Benchmark for ZnV2O6 (C2/m)

Band gap. Calculations give 4.14 eV with HSEsol, 4.15 eV with HSE06 hybrid DFT and 5.65 eV with DD-RSH-CAM with spin-orbit coupling. Experiment gives 2.09 eV (powder, diffuse reflectance).

Direct gap. Calculations give 4.14 eV with HSEsol and 4.15 eV with HSE06 hybrid DFT. Measurements give 2.6 eV (smallest direct gap, powder, diffuse reflectance).